Calculated properties

GaAl5P6 (Cm); GGA-PBEsol; V/N 20.4 Å3/atom
CsAu3Se2 (P-3m1), in the RbAu3Se2 lattice; GGA-PBE; mean nearest-neighbour distance 2.692 angstrom; average distance from the Cs site to its 18 nearest neighbors 4.081 angstrom
WTe2, sheet; WC; harmonic mean of the directional hole effective masses 0.423 m₀
Al (Ia-3d); GGA-PBE; ρ 1.896 g/cm3; mean nearest-neighbour distance 2.557 angstrom; unit-cell edge length a 7.231 angstrom; average distance from the Al site to its 4 nearest neighbors 2.700 angstrom [experiment: Al (phase not stated): density 2.7 g/cm³ (4.2 K, 99.7% purity)]
cubic Ba2BiSbO6, +2.4% biaxial strain in (001), no Poisson relaxation; PET-OMat-S+D3(BJ) (machine-learned potential); elastic strain energy 16.48 meV per atom; ⟨σ∥⟩ (tension positive) 6.448 GPa
cubic CsPbBr3 (Pm-3m), -3% uniaxial strain along [110]; GGA-PBEsol (remark: without LO-TO splitting); highest phonon wavenumber at q = 0 (without LO–TO splitting) 109 cm⁻¹
ZnS (P6_3mc), +2% biaxial strain in (0001), no Poisson relaxation; GGA-PBEsol; calculated direct band gap 1.866 eV [experiment: unstrained ZnS (sphalerite, F-43m): band gap 3.54 eV (298 K)]
Ba2BiTaO6 (R-3), +0.8% isotropic strain within the (0001) plane; SevenNet-0+D3(BJ) (machine-learned potential); lowest zone-center optical phonon frequency (negative if imaginary) 50.61 cm⁻¹
Bi3SbS6 (R3m); SevenNet-0+D3(BJ) (machine-learned potential); lowest zone-center optical phonon frequency (negative if imaginary) 16.07 cm⁻¹
ordered InGa0.5Al0.5O3 (P-6m2), -0.75% isotropic strain within the (0001) plane; GGA-PBE; strain component in the direction normal to (0001) 0.670 %
Na2NiAs2 (Cmcm); MACE-MPA-0 (machine-learned potential); formation energy per atom -0.37 eV per atom
TiSnSe (P3m1); r²SCAN (remark: doubtful: it includes the strain energy of another functional's geometry); formation energy per atom -0.55 eV per atom
double perovskite Ba2FeMoO6 (Fm-3m), at 4.5 GPa; GGA-PBE; mean density of states in a window of roughly ±0.2 eV centred on EF 0.203 states/eV per atom; spin polarisation in the vicinity of the Fermi level -100 %; maximum spin magnetic moment on a single atom 3.707 Bohr magnetons [experiment: Ba2FeMoO6 (Fm-3m) at ambient pressure: ordered moment 4.1 μB (for Fe, 10 K, neutron powder diffraction)]
KSnS2 (R-3m), +3% uniaxial strain along [0001]; GGA-PBE; mean density of states in a window of roughly ±0.2 eV centred on EF 0.716 states/eV per atom; average band velocity magnitude at EF 2.514 10⁵ m/s; elastic strain energy 3.689 meV per atom; uniaxial stress σ (positive in tension) 1.526 GPa
Sr3AlNbO7 (I4mm); GGA-PBE (remark: doubtful: it includes the strain energy of another functional's geometry); formation energy per atom -2.88 eV per atom
ordered Cd0.25Hg0.25Zn0.5S (P3m1); GGA-PBE; electron effective mass m* 0.12 m₀
ScVNi2 (P4/mmm); SevenNet-l3i5 (machine-learned potential); V/N 14.1 Å3/atom
Mo2Te3S, sheet, +4.8% biaxial strain in its plane; r²SCAN; elastic strain energy 54.61 meV per atom; average in-plane stress σ2D (+ tensile, − compressive) 4.834 N/m
Co2PF (R-3m), under 2 GPa pressure; GGA-PBE; mean density of states in a window of roughly ±0.2 eV centred on EF 0.698 states/eV per atom; average band velocity magnitude at EF 2.684 10⁵ m/s
Si4C3Ge (Cm); GGA-PBE; mean density of states in a window of roughly ±0.2 eV centred on EF 0.216 states/eV per atom
ScSbO3 (R-3); MACE-MPA-0 (machine-learned potential) (remark: doubtful: it relaxed to a cell whose proportions differ from the given one's by over 8%); formation energy per atom -2.48 eV per atom
ordered AlAs0.5Sb0.5 (P3m1); DFT-LDA; isotropic shear modulus μ (Hill approximation) 32.78 GPa; aggregate Young's modulus Y (VRH) 83.91 GPa; elastic tensor component C11 111.1 GPa; elastic tensor component C12 43.02 GPa; elastic tensor component C13 32.93 GPa
RbAu (Pm-3m), -1.5% isotropic strain within the (001) plane; MACE-MPA-0 (machine-learned potential); elastic strain energy 1.190 meV per atom; ⟨σ∥⟩ (tension positive) -0.355 GPa
α-BiFeO3, +3.6% isotropic strain within the (0001) plane; PET-OMat-S (machine-learned potential); elastic strain energy 28.58 meV per atom; ⟨σ∥⟩ (tension positive) 9.232 GPa
ordered Hf0.5Ti0.5N (P4/mmm), +3% isotropic strain within the (001) plane; GGA-PBEsol; lowest zone-center optical phonon frequency (negative if imaginary) 189.7 cm⁻¹
Mg3Zn5O8 (Pm); MACE-MPA-0+D3(BJ) (machine-learned potential); formation energy per atom -2.05 eV per atom
cubic SrF2 (Fm-3m), -0.75% biaxial strain in the (001) plane; GGA-PBEsol; elastic strain energy 1.016 meV per atom; ⟨σ∥⟩ (tension positive) -1.048 GPa
Ca2Ag3Ga3 (Pm), +3% biaxial strain in (010), no Poisson relaxation; vdW-DF2; mean density of states in a window of roughly ±0.2 eV centred on EF 0.507 states/eV per atom
Cu3AgCl4 (P-43m); GFN1-xTB (tight binding) (remark: doubtful); harmonic mean of the directional hole effective masses 2.877 m₀
HfTi3O8 (P2), +1% uniaxial strain along [001]; GFN1-xTB (tight binding); elastic strain energy 0.602 meV per atom; uniaxial stress σ (positive in tension) 1.942 GPa
HfTaNb2Si4 (Pmmm); PW91; mean density of states in a window of roughly ±0.2 eV centred on EF 0.466 states/eV per atom
CaMgO2 (Fd-3m); LDA (VWN) (remark: doubtful: it includes the strain energy of another functional's geometry); energy per atom referenced to the P4/mmm atomic arrangement -77.41 meV per atom